First-principles data

We ran r²SCAN on Ir-site Ru (Ru_{Ir}) (site 2 of 2) in Ir3MoZr4 (I4/mmm, No. 139) (1/12 substitution) and found that its unit cell dimension a is 4.682 Å, its cell parameter along the c axis is 13.00 Å, its average distance from the dopant site to its 8 nearest neighbors is 2.845 Å and its ΔV_atom/V_atom is -0.148 %.
We ran r²SCAN on a neutral native Rb interstitial (Rb_{i}) in LaRbSiC4N8 (I-4, No. 82) (cell size N_atoms = 30) and found that its largest host-atom relaxation distance is 0.147 Å.
We ran HSE06 on Al2Mo2B7C (Fmm2, No. 42) (two dopants in close proximity) (remark: doubtful: it includes the strain energy of another functional's geometry) and found that its energy of the pair relative to the two isolated defects is 0.586 eV.
We ran vdW-DF3-opt1 on a (110) slab of Rh5Ru4 (I4/mmm, No. 139) (slab thickness = 11.3 Å) and found that its work function φ is 5.38 eV.
When Ru-site Cr (Cr_{Ru}) in Ru2B3 (P6_3/mmc, No. 194) (1/16 substitution) is calculated with r²SCAN, the ΔE_sub is 0.42 eV.
When CrInO3 (R-3, No. 148) is calculated with r²SCAN, the hole conductivity effective mass (directional harmonic mean) is 2.248 m0 and the maximum spin magnetic moment on a single atom is 2.597 μB. In the lab, CrInO3 (Pnma) shows an ordered moment of 2.5 μB (for Cr, at 1.5 K, by neutron diffraction, on a polycrystal).
When Ru3TaSi2 (P4/mmm, No. 123) is calculated with r²SCAN, the V/N is 13.4 Å³/atom.
When a neutral missing As atom (v_{As}) (site 2 of 6) in Ga4PAs3 (P3m1, No. 156) (48 atoms per supercell, pure elements as reference) is calculated with PET-OMat-S (machine-learned potential), the E_form is 2.85 eV.
When a neutral Ge-on-Zn antisite defect (Ge_{Zn}) (site 3 of 3) in Zn5Ir6Ge (Cmmm, No. 65) (36 atoms per supercell, pure elements as reference) is calculated with PBEsol, the E_form is -0.73 eV.
We ran optPBE-vdW on As substituting for Ge in BaRh3Ge2 (Imma) (1 in 12) (remark: doubtful: it includes the strain energy of another functional's geometry) and found that its ΔE_sub is -0.07 eV.
When a (110) slab of Hf5CN4 (C2/m, No. 12) (slab thickness = 12.1 Å) is calculated with LDA (remark: doubtful: it includes the strain energy of another functional's geometry), the γ_surf is 3.34 J/m^2.
We ran r²SCAN+SOC on a neutral missing Ba atom (v_{Ba}) in Al4GaBa2Si3 (P-4m2, No. 115) (30 atoms per supercell, pure elements as reference) (remark: doubtful: it includes the strain energy of another functional's geometry) and found that its E_form is 2.38 eV.
We ran r²SCAN on a neutral missing As atom (v_{As}) in Al3AsSb2 (I-4m2, No. 119) (cell size N_atoms = 54) and found that its computed widest band gap in the vicinity of the Fermi level is 0.200 eV and its computed gap between the highest occupied and lowest unoccupied levels is 0.000 eV.
We ran r²SCAN on InAlGa6As7Sb (Cm, No. 8) and found that its effective mass of electrons is 0.06 m0.
When WNb3Se8 (Cm, No. 8) is calculated with vdW-DF2, the electronic DOS in a window of about ±0.4 eV centered on the Fermi energy is 0.600 states/eV per atom.
When a (110) slab of Ga2RhSc3 (P4/mmm, No. 123) (slab thickness = 4.6 Å) is calculated with PBEsol, the work function φ is 3.70 eV.